orthorhombic K₂MnS₂ (space group #72) (+1.6% axial strain in the [100] direction) was studied in MACE-MPA-0+D3(BJ) (machine-learned potential), where its volume equals 26.9 Å³ per atom. When unstrained K2MnS2 (Ibam) is measured, the volume is 27.06 Å³/atom (diffraction). Within PBEsol, rhombohedral ordered Ge₀.₁₂₅Si₀.₈₇₅ (space group #146) is found to have a volume of 18.4 Å³ per atom.